Compound	Symmetry	System	Functional	Remark	Result	measured
In3GaTe2Se2	#156	+1% biaxial strain in the (0001) plane	PBE+D3(BJ)	doubtful: the gap is so narrow that the bands may be crossed or inverted	calculated Eg^dir 0.042 eV	-
Ga2AlSb3	#119	-	rSCAN	-	calculated Eg^dir 0.721 eV	-
Au2AsPO8	#5	-	SCAN	doubtful: it includes the strain energy of another functional's geometry	formation enthalpy -1.2 eV atom⁻¹	-
LuCr4Ge2	#136	-	PBE	-	net magnetic moment μ 0.0 μB/atom	-
HfVSiGe	#8	-	PBEsol	-	formation enthalpy -0.3 eV atom⁻¹	-
ordered Zr0.75Ti0.25Si	#6	-	PBEsol	-	V/N 17 Å3/atom	-
GeZrO4	#166	-	PBEsol	without LO-TO splitting	highest-frequency Γ mode without LO–TO splitting 563 1/cm	GeZrO4 (I41/a): highest zone-centre phonon 802 cm⁻¹ (powder, Raman spectroscopy)
Ta2O5	#55	-2% biaxial strain in the (001) plane	PBEsol	without LO-TO splitting	highest-frequency Γ mode without LO–TO splitting 1025 1/cm	-